* CdCu2GeSTe3 (space group No. 8): DFT (r2SCAN) (remark: doubtful: the gap is so narrow that the bands may be inverted) directionally averaged hole effective mass (harmonic mean) 0.156 m₀
* Fe4TaHf (space group No. 164): DFT (r2SCAN) D(E) averaged from about 0.4 eV below to about 0.4 eV above EF 0.689 states/eV per atom, degree of spin polarisation around EF 17.63 %, largest atomic spin magnetic moment 2.578 μ_B
* HgCu2SiS3Se (space group No. 8), (010) slab, 3.9 Å slab: r2SCAN+D3(BJ) IP 5.89 eV
* Mo3V5 (space group No. 123), Hf_Mo (site 2 of 2), 1 out of 12: hybrid DFT (HSE06) ΔE_sub 1.41 eV
* ZrCu3NaSe2S2 (space group No. 35): DFT (PBEsol) electron effective mass m* 0.29 m₀
* Cs4K4TeSe3 (space group I4mm): hybrid DFT (HSE06) E_form -1.17 eV atom⁻¹
* ordered Zn0.5Hg0.5S (space group No. 26): DFT (r2SCAN) directionally averaged hole effective mass (harmonic mean) 0.308 m₀, energy relative to the composition-weighted average of ZnS and HgS in their P63mc forms 12.34 meV atom⁻¹
* Sn4Au3Ba2Ge (space group No. 115), neutral V_Au (4-fold site), 30 atoms per supercell: DFT (r2SCAN) average nearest-neighbor outward relaxation at the defect site 0.056 Å, largest displacement of a host atom 0.161 Å
* ZnMoNb2 (space group No. 123), Ti_Nb, 1 out of 16: DFT (PBEsol) ΔE_sub -0.47 eV
* ordered Sn0.125Ge0.75Si0.125 (space group No. 38), neutral V_Ge (site 1 of 4), 32-atom supercell, referenced to the pure elements: DFT (PBEsol) defect formation energy 1.86 eV
* RhKSe2 (space group No. 160), (11-20) slab, 5.7 Å slab: DFT (PBEsol) IP 3.50 eV
* Mn4WNb (space group No. 216), neutral W_Mn, 24-atom supercell, referenced to the pure elements: hybrid DFT (HSE06) (remark: doubtful: it includes the strain energy of another functional's geometry) defect formation energy -0.55 eV
* SrCuGe (space group P213): DFT (PBEsol) a-axis lattice constant 6.473 Å, theoretical density 5.480 g/cm^3, nearest-neighbor distance averaged over all atoms 2.636 Å, shortest interatomic distance 2.351 Å
* GaCa4P (space group No. 123), Al_Ga, 12.5% Al substitution: DFT (PBEsol) D(E) averaged from about 0.4 eV below to about 0.4 eV above EF 0.513 states/eV per atom
* 1T-TiTe2 (space group P-3m1), V substituting for Ti, 1 in 9: rev-vdW-DF2 ΔE_sub 1.31 eV
* Y3GaS6 (space group Cmc21), Ge substituting for Ga, 1 in 4: hybrid DFT (HSE06) calculated maximum bandgap in the neighbourhood of the Fermi energy 1.502 eV, calculated HOMO-LUMO gap 0.720 eV, total spin magnetic moment of the cell 1 μ_B, largest atomic spin magnetic moment 0.187 μ_B; vs measured: undoped Y3GaS6 (Cmc21): band gap 2.88 eV (powder, optical absorption edge)